[PBEsol] tungsten nitride (WN) in #186, P63mc starting geometry: near-Fermi-level density of states (DOS, window half-width ≈ 0.4 eV) = 0.387 states/eV per atom
[PBE] AgCuAu2Sn2 intermetallic in #71: largest Sn–ligand distance in the first coordination shell = 3.116 angstrom
[rSCAN] lead tungsten sulfide (Pb3WS6) in #225 (remark: doubtful: it includes the strain energy of another functional's geometry): E_form = -0.18 eV atom⁻¹
[r2SCAN+D3(BJ)] NbOCl3 in #136, ε_biax = -3.6% in the (001) plane: mean atomic volume = 21.1 Å3/atom [lab value: unstrained NbOCl3 (P42/mnm): volume = 23.40 Å³/atom (diffraction)]